Calculated properties

Formula & Symmetry & Case & Method & Remark & Result & experimental value \\
\hline
rhombohedral BaTiO3 & R3m & -2% uniaxial strain along [0001] & MACE-MPA-0 (machine-learned potential) & - & elastic strain energy 3.750 meV per atom; uniaxial stress (tension positive) -4.595 GPa & - \\
Pb$_{4}$S$_{5}$Sn & Immm & - & PET-OMAD-S (machine-learned potential) & - & compression modulus 53 GPa & - \\
N$_{5}$Ti$_{2}$V$_{2}$Zr & Cm & - & PET-OMat-S (machine-learned potential) & - & VRH shear modulus G 81.47 GPa; Hill-averaged Young's modulus 220.2 GPa; Poisson's ratio (Hill) 0.351; polycrystalline longitudinal elastic wave velocity v$_{l}$ 7.688 km s⁻¹; shear sound speed (polycrystalline) 3.684 km s⁻¹; Debye temperature derived from elastic moduli 573.8 K & - \\
Co$_{3}$Fe$_{4}$Ni & Cmmm & uniaxially strained by -0.75% along [010] & MEAM (force field) & - & volume per atom 11.6 Å³/atom & - \\
Mo5Cr2 & Fmmm & - & MACE-MPA-0 (machine-learned potential) & without LO-TO splitting & highest phonon wavenumber at q = 0 (without LO–TO splitting) 266 cm^-1 & - \\
CGe$_{2}$Si & P3m1 & +1.5% equibiaxial strain in (0001) & GFN1-xTB (tight binding) & - & mean density of states in a window of roughly ±0.2 eV centred on E$_{F}$ 0.129 states/eV per atom; elastic strain energy 4.135 meV per atom; average in-plane stress (tensile positive) 2.410 GPa & - \\
Hf2WMo3N6 & P3m1 & - & MACE-MPA-0 (machine-learned potential) & - & volume per atom 10.7 Å³/atom & - \\
As$_{5}$In$_{6}$Sb & P3m1 & - & PBE & - & enthalpy of formation -0.21 eV/atom & - \\
Te$_{4}$WZr & Pc & - & PBE & - & volume per atom 28.3 Å³/atom & - \\
Nb$_{2}$Si$_{5}$Ta$_{2}$W & R$\bar{3}$m & - & PBEsol & - & ρ$_{calc}$ 8.877 g/cc; average nearest-neighbor distance ⟨d$_{NN}$⟩ 2.523 Å; unit-cell edge length a 3.590 Å; unit-cell parameter c 43.84 Å; average distance from the Si site to its 6 nearest neighbors 2.536 Å & - \\
Li2O & Pn-3m & - & PBE+D3(BJ) & - & calculated electronic band gap 2.74 eV & Li2O (Fm-3m): band gap = 8.0 eV \\
O$_{4}$SiTi & Cmmm & +1.6% equibiaxial strain in (010) & LDA & without LO-TO splitting & highest phonon wavenumber at q = 0 (without LO–TO splitting) 849 cm^-1 & - \\
rock-salt AgF & - & - & PBEsol & - & average v$_{F}$ 2.142 10⁵ m/s & - \\
zinc-blende CGe & F$\bar{4}$3m & - & r²SCAN+SOC & - & volume per atom 11.9 Å³/atom & - \\
CSiTa & Fdd2 & under 1.5 GPa & revTPSS & - & mean density of states in a window of roughly ±0.2 eV centred on E$_{F}$ 0.433 states/eV per atom & - \\
CaF$_{2}$ & P4$_{2}$/mnm & +2.4% equibiaxial strain in (001) & PBE & - & lowest Γ-point phonon frequency excluding acoustic modes (imaginary reported as negative) 77.89 cm^-1; relative permittivity ε$_{r}$ (electronic contribution, averaged over directions) 2.054; directionally averaged long-wavelength refractive index 1.433; Δn (n$_{e}$ − n$_{o}$) 0.032 & CaF2 (Fm-3m): size of the birefringence = 0.0025 (evaporated film, from columnar microstructure, optic axis normal to film); unstrained CaF2 (fluorite, Fm-3m): electronic permittivity = 2.06 (at optical frequencies), refractive index = 1.431 (at 760.8 nm, 293 K) \\
Al$_{6}$As$_{3}$P$_{2}$Sb & Cm & - & PBE & doubtful & direction-averaged hole mass m$_{h}$ (harmonic mean) 0.285 m₀ & - \\
TaSnS3Se & - & sheet, -1% biaxial strain in its plane & LDA & - & mean density of states in a window of roughly ±0.2 eV centred on E$_{F}$ 0.411 states/eV per atom & - \\
ClO$_{4}$SbY$_{4}$ & C2/m & - & PBE & - & ρ$_{calc}$ 5.022 g/cc; average nearest-neighbor distance ⟨d$_{NN}$⟩ 2.412 Å; unit-cell edge length a 13.59 Å; b-axis length 3.920 Å; unit-cell parameter c 7.877 Å; ∠(a, c) of the conventional cell 114.6 degrees & - \\
rock-salt HfN & Fm$\bar{3}$m & +1.2% equibiaxial strain in (001) & PBEsol & without LO-TO splitting & highest phonon wavenumber at q = 0 (without LO–TO splitting) 523 cm^-1 & - \\
Co$_{4}$Fe$_{5}$Ni & Cmmm & +1.6% equibiaxial strain in (001) & EAM (force field) & - & volume per atom 11.5 Å³/atom & - \\
Ag$_{2}$ClF & P4/mmm & - & PET-MAD-S 1.6 (machine-learned potential) & - & volume per atom 18.2 Å³/atom & - \\
HfO$_{6}$Pb$_{2}$Ti & P4/mmm & - & PBE & doubtful & electron band mass 0.74 m₀ & - \\
alpha-quartz O$_{2}$Si & - & - & PBEsol & doubtful & Poisson's ratio (Hill) 0.059 & Poisson's ratio = 0.08 (quartz, isotropic mean value for mineral) \\